DFT results

We ran PET-OMat-S (machine-learned potential) on YIrH6 (R-3m) (remark: without LO-TO splitting) and found that its ω_max(Γ) is 2172 cm⁻¹. As measured, unstrained SnS2 (P-3m1) has a highest zone-centre phonon of 339 cm⁻¹ (single crystal, room-temperature far-infrared reflectivity). We ran rev-vdW-DF2 on 2H-SnS2 (P-3m1) (-2% uniaxial strain along [1-100]) (remark: without LO-TO splitting) and found that its ω_max(Γ) is 333 cm⁻¹. We ran DFT-PBEsol on C15 TaCr2 (under uniaxial strain of +2% in the [111] direction) (remark: without LO-TO splitting) and found that its ω_max(Γ) is 416 cm⁻¹. When Ga3BN2P2 (P-4m2) (using the Al3BN2P2 cell parameters) is calculated with DFT-r2SCAN (remark: without LO-TO splitting), the ω_max(Γ) is 747 cm⁻¹. When dititanium nitride (Ti2N) (P-3m1) is calculated with HSE03 (remark: without LO-TO splitting), the ω_max(Γ) is 584 cm⁻¹. When Ti6O (P-31m) (under uniaxial strain of +2.4% in the [0001] direction) is calculated with DFT-PBEsol (remark: without LO-TO splitting), the ω_max(Γ) is 507 cm⁻¹. We ran DFT-PBEsol on ScPt2In (P6_3/mmc) (remark: without LO-TO splitting) and found that its ω_max(Γ) is 210 cm⁻¹. We ran vdW-DF-cx on C2ClNO (P-1) (at p = 6 GPa) (remark: without LO-TO splitting) and found that its ω_max(Γ) is 2226 cm⁻¹. When In2Al5Sb7 (R3m) (using the In2Ga5Sb7 cell parameters) is calculated with DFT-r2SCAN (remark: without LO-TO splitting), the ω_max(Γ) is 331 cm⁻¹. We ran DFT-PBEsol on HfAuZn2 (F-43m) (remark: without LO-TO splitting) and found that its ω_max(Γ) is 165 cm⁻¹. When ordered In0.5Al0.5P0.5Sb0.5 (P2_1/m) is calculated with DFT-PBEsol (remark: without LO-TO splitting), the ω_max(Γ) is 371 cm⁻¹. We ran DFT-PBEsol on Al6P5As (P-4m2) (remark: without LO-TO splitting) and found that its ω_max(Γ) is 472 cm⁻¹. When K2AuCuS2 (C2/m) is calculated with DFT-r2SCAN (remark: without LO-TO splitting), the ω_max(Γ) is 398 cm⁻¹. We ran DFT-PBEsol on Pb5SnS5Se (P3m1) (remark: without LO-TO splitting) and found that its ω_max(Γ) is 232 cm⁻¹. We ran DFT-PBEsol on Ti2Rh (I4/mmm) (remark: without LO-TO splitting) and found that its ω_max(Γ) is 348 cm⁻¹. When CuAlSnSe4 (I-4) ((001) plane strained biaxially by +1%) is calculated with DFT-PBEsol (remark: without LO-TO splitting), the ω_max(Γ) is 342 cm⁻¹.